Calculated properties

Task: estimate the PBE+D3(BJ) result for trigonal WMo2ReS8 (space group P3m1) (biaxially strained by +0.5% in the (0001) plane).
Answer: net moment 0.03 μB per atom

Q: What does optB86b-vdW give for hexagonal YMn3Nb3Ge6 (space group P6mm) (biaxially strained by +1.6% in the (0001) plane)?
A: The net moment is 0.45 μB per atom.

Task: estimate the GGA-PBEsol result for cubic ordered Zn0.5Cd0.5Ni2O4 (space group F-43m).
Answer: net moment 0.28 μB per atom

Q: What does GGA-PBEsol give for orthorhombic TiV2NbO8 (space group Cmmm)?
A: The net moment is 0.25 μB per atom.

Task: estimate the rev-vdW-DF2 result for rhombohedral CrFeCl3Br3 (space group R3).
Answer: net moment 0.25 μB per atom

Q: What does DFT-LDA give for cubic FeSe (space group Fm-3m) (remark: not the ground state)?
A: The net moment is 1.52 μB per atom.

Task: estimate the DFT-LDA result for tetragonal Fe13Co3 (space group P4/mmm).
Answer: net moment 2.39 μB per atom

Task: estimate the WC result for L10 PtCo (space group P4/mmm) (remark: not the ground state).
Answer: net moment 0.00 μB per atom
In the lab, it shows a net moment of 1.2 μB/atom.

Task: estimate the r2SCAN meta-GGA result for tetragonal CaMnSi (space group P4/nmm).
Answer: net moment 0.77 μB per atom

Q: What does r2SCAN meta-GGA give for hexagonal CoNi2Cu (space group P-6m2)?
A: The net moment is 0.83 μB per atom.

Q: What does GGA-PBE give for orthorhombic FeNiGe2 (space group Pmc21) (biaxially strained by -2.25% in the (001) plane)?
A: The net moment is 0.27 μB per atom.

Q: What does GGA-PBEsol give for trigonal FeNiSbBr (space group P3m1) (fixed FeNiAsBr cell)?
A: The net moment is 0.52 μB per atom.